B5N3PAs in Imm2 was studied in r2SCAN, where its mean atomic volume equals 8.3 Å^3/atom. Within HSE06, MgCd2Hg2Te5 in R3m is found to have a mean atomic volume of 35.0 Å^3/atom. Within PBEsol, Hg7Se6Te in R3m (at 0.5 GPa) is found to have a mean atomic volume of 29.5 Å^3/atom. HgCdSeTe in P3m1 (+2.4% uniaxial strain along [1-100]) was studied in SOGGA, where its mean atomic volume equals 31.3 Å^3/atom. Ge2TeSe in P4/mmm (-0.5% uniaxial strain along [110]) was studied in rev-vdW-DF2, where its mean atomic volume equals 24.6 Å^3/atom. Within r2SCAN, the magnesium zinc sulfide Mg2Zn3S5 in I-4m2 is found to have a mean atomic volume of 20.7 Å^3/atom. the chromium hafnium zirconium sulfide Cr2HfZr2S8 in C2/m was studied in PET-OMat-S (machine-learned potential), where its mean atomic volume equals 20.4 Å^3/atom. the yttrium iridium germanide YIr2Ge2 in P4/nmm was studied in HSE06, where its mean atomic volume equals 17.6 Å^3/atom. Within r2SCAN, Pd4CuIn5 in P3m1 is found to have a mean atomic volume of 18.7 Å^3/atom. intermetallic PtAgNi2Al4 in Amm2 was studied in PBEsol, where its mean atomic volume equals 13.4 Å^3/atom. Within PBEsol, the tantalum niobium vanadium oxide TaNbV2O6 in R3 (spins ferromagnetic) is found to have a mean atomic volume of 10.6 Å^3/atom. Ba3SrGe2O6 in P-3m1 was studied in PBEsol, where its mean atomic volume equals 18.2 Å^3/atom. PdNiPtSi2 in Pmc21 (-1.2% biaxial strain in the (100) plane) was studied in SevenNet-0 (machine-learned potential) (remark: doubtful: it relaxed to a cell whose proportions differ from the given one's by over 8%), where its mean atomic volume equals 13.4 Å^3/atom. Within rVV10, C4H5BrN2O in P-1 (-3% biaxial strain in the (001) plane) is found to have a mean atomic volume of 10.6 Å^3/atom. Experiment gives unstrained C4H5BrN2O (P-1) a volume of 11.53 Å³/atom (293 K, diffraction). α′-Ag3In in Pm-3m was studied in r2SCAN, where its mean atomic volume equals 18.4 Å^3/atom. As measured, it has a volume of 17.79 Å³/atom (diffraction). SbFeO3 in R3c was studied in GAM (remark: not the ground state; doubtful), where its mean atomic volume equals 14.9 Å^3/atom. Within r2SCAN, V7Rh6 in R-3m (remark: doubtful) is found to have a mean atomic volume of 14.2 Å^3/atom. the iron zinc tin oxide FeZnSn2O6 in R3 was studied in r2SCAN, where its mean atomic volume equals 11.6 Å^3/atom. Within r2SCAN, FeSeO in P21/c (+2.4% biaxial strain in the (100) plane) is found to have a mean atomic volume of 12.4 Å^3/atom. Cu2ZnGeS4 in Ama2 (-3% biaxial strain in the (001) plane) was studied in PET-MAD-S 1.6 (machine-learned potential), where its mean atomic volume equals 18.1 Å^3/atom. Within PBEsol, intermetallic Pt2NiCoAl6 in P3m1 is found to have a mean atomic volume of 14.7 Å^3/atom. Within PET-MAD-S 1.6 (machine-learned potential), NaBi2S3F in P21/m is found to have a mean atomic volume of 23.2 Å^3/atom. Within PBEsol, Ti3W3Al2C4 in P3m1 (-1.6% uniaxial strain along [0001]) is found to have a mean atomic volume of 11.9 Å^3/atom. intermetallic AuNiPd2 in P3m1 was studied in PBEsol, where its mean atomic volume equals 14.3 Å^3/atom.